Computed values

With SOGGA, we obtain for the (100) surface of WRh3 in I4/mmm (5.7 Å film) a calculated E_gap of 0.0 eV.
Calculations on the CaGeO3 perovskite(001) surface in Pnma, orthorhombic (7.9 Å thick film) with rigid-ion Morse (force field) yield a surface formation energy of 1.9 J/m².
With SCAN+rVV10, we obtain for Sb on the Te site (site 2 of 4) in ordered HgSe0.125Te0.875 in P-42m, tetragonal (site fraction 1/14) a ΔE_sub of 0.5 eV.
With HSE06 hybrid DFT, we obtain for Sr4Zn3HgO8 in R-3m an enthalpy of formation of -2.0 eV atom⁻¹.
Calculations on intermetallic Mo2Pt4Ni3 in C2/m, monoclinic with rMS-RPBEl yield a density of states N(E) averaged over approximately E_F ± 0.4 eV of 0.673 states/eV per atom.
With HSE12s, we obtain for a neutral Ir interstitial in Sc3Ir2Ga3 in P31m (24-atom cell) a density of states N(E) averaged over approximately E_F ± 0.4 eV of 0.492 states/eV per atom.
With r2SCAN meta-GGA, we obtain for the ordered Cd0.5Hg0.5S(11-20) surface in P3m1, trigonal (4.1 Å thick film) a CBM depth below vacuum of 3.8 eV.
Calculations on scheelite-type VHoO4 with GGA-PBEsol (remark: doubtful) yield a calculated E_gap of 0.6 eV. Measurements on VHoO4 (I41/amd) find a band gap of 3.79 eV (optical absorption).
Calculations on the (100) facet of lanthanum copper sulfide (LaCuS2) in Pnma, orthorhombic (14.3 Å thick film) with vdW-DF-C09 (remark: doubtful: it includes the strain energy of another functional's geometry) yield a surface formation energy of 0.7 J/m².
Calculations on intermetallic Co3Ni in R-3m, rhombohedral with HSE06 hybrid DFT yield a calculated E_gap of 0.0 eV.
With r2SCAN meta-GGA, we obtain for Ir on the Pt site (site 1 of 5) in intermetallic WPt14Pd in P4/mmm, tetragonal (site fraction 1/28) a length of lattice vector a of 5.576 Å, a lattice parameter c of 7.827 Å, a mean dopant–neighbour distance over the 12 closest atoms of 2.774 Å and a ΔV/V (per-atom volumes) of -0.231 %.
With vdW-DF3-opt1, we obtain for Hf2Pt9Sb in P4/mmm a density of states N(E) averaged over approximately E_F ± 0.4 eV of 0.405 states/eV per atom.
With BEEF-vdW, we obtain for the InPO4(100) surface in I-4, tetragonal (7.8 Å thick film) (remark: doubtful: it includes the strain energy of another functional's geometry) a surface formation energy of 0.5 J/m².
Calculations on a thin (101)-oriented layer of iron nitride (Fe8N) (about 8 Å thick, with manganese in place of the outermost iron) with HSE06 hybrid DFT (remark: doubtful: the result may have an error that comes from the set-up or the analysis) yield a largest atomic spin magnetic moment of 3.556 μ_B.
With r2SCAN meta-GGA, we obtain for W on the In site in rock-salt InSe in Fm-3m, cubic (site fraction 1/16) a length of lattice vector a of 5.864 Å, a mean dopant–neighbour distance over the 6 closest atoms of 2.558 Å and a ΔV/V (per-atom volumes) of -0.016 %.
With BEEF-vdW, we obtain for O on the N site (site 1 of 5) in ordered Hf0.75Ti0.25N in C2/m, monoclinic (site fraction 1/24) a density of states N(E) averaged over approximately E_F ± 0.4 eV of 0.375 states/eV per atom.
Calculations on the (001) surface of Si in C2/m (12.5 Å film, hydrogen-capped) with DFT-LDA (remark: doubtful: it includes the strain energy of another functional's geometry) yield an excess energy per unit surface area vs. the bulk and free H2 molecules of 0.092 J/m².
With HSE06 hybrid DFT, we obtain for Hf substituting for Zr in ZrTaC2 in R-3m (1 in 8) a ΔE_sub of -0.1 eV.
Calculations on vanadium on the Pt site (4-fold site) in platinum silicide (Pt2Si) in P31m, trigonal (site fraction 1/18) with PET-OMat-S (machine-learned potential) yield a ΔE_sub of 1.0 eV.
With BEEF-vdW, we obtain for the ordered Rb0.4Na0.6Br(010) surface in C2/m, monoclinic (4.5 Å thick film) a CBM depth below vacuum of 2.3 eV.
Calculations on the (11-20) facet of hafnium tantalum niobium nitride (HfTa2NbN4) in P3m1, trigonal (6.0 Å thick film) with mBEEF yield a density of states N(E) averaged over approximately E_F ± 0.2 eV of 0.519 states/eV per atom.
Calculations on the intermetallic ScAuAgGa(110) surface in F-43m, cubic (9.2 Å thick film) with HSE06 hybrid DFT yield a density of states N(E) averaged over approximately E_F ± 0.2 eV of 0.348 states/eV per atom.
Calculations on the intermetallic ScTiNi(001) surface in Pnma, orthorhombic (7.3 Å thick film) with HSE06 hybrid DFT yield a workfunction of 2.7 eV.
With r2SCAN meta-GGA, we obtain for intermetallic Zr2Rh2In in P4/mbm, tetragonal a length of lattice vector a of 7.514 Å, a lattice parameter c of 3.309 Å, a ρ_calc of 8.943 g/cm3, an average nearest-neighbor distance of 2.750 Å and a separation of the closest pair of atoms of 2.703 Å.
With HSE06 hybrid DFT, we obtain for In on the Mg site in intermetallic Mg2Ga5 in I4/mmm, tetragonal (site fraction 1/12) (remark: doubtful: it includes the strain energy of another functional's geometry) a ΔE_sub of 0.9 eV.
Calculations on the (11-20) surface of Cu3Sn in P63/mmc (5.5 Å film) with HSE06 hybrid DFT yield a density of states N(E) averaged over approximately E_F ± 0.2 eV of 0.280 states/eV per atom.
With GGA-PBEsol, we obtain for the SrSbS2I(110) surface in P2_1/m, monoclinic (12.6 Å thick film) (remark: doubtful: the cells may differ in a second way, such as a distortion that only some of them made, so their differences needn't come from the stated change) a surface formation energy of 0.2 J/m².
With r2SCAN meta-GGA, we obtain for barium zirconium palladium antimonide (BaZrPd2Sb2) in P-3m1, trigonal a length of lattice vector a of 4.581 Å, a lattice parameter c of 8.236 Å, a ρ_calc of 7.598 g/cm3, an average nearest-neighbor distance of 2.884 Å and a separation of the closest pair of atoms of 2.728 Å.
Calculations on Se substituting for I in Rb3OI in Pm-3m (1 in 8) with r2SCAN+D4 yield a total magnetization of the cell of 1 μ_B and a largest atomic spin magnetic moment of 0.138 μ_B.
Calculations on ruthenium oxide (Ru2O5) in C2/c, monoclinic with HSE06 hybrid DFT yield a density of states N(E) averaged over approximately E_F ± 0.4 eV of 0.420 states/eV per atom.
With MACE-MPA-0 (machine-learned potential), we obtain for intermetallic Co2AuSn4 in R-3m, rhombohedral a lowest Γ-point phonon frequency excluding acoustic modes (imaginary reported as negative) of 67.21 1/cm.
Calculations on Re substituting for W in WAs2 in C2/m (1 in 12) with r2SCAN meta-GGA yield a length of lattice vector a of 9.062 Å, a b-axis lattice constant of 3.348 Å, a lattice parameter c of 7.714 Å, a mean dopant–neighbour distance over the 11 closest atoms of 2.804 Å and a ΔV/V (per-atom volumes) of -0.258 %.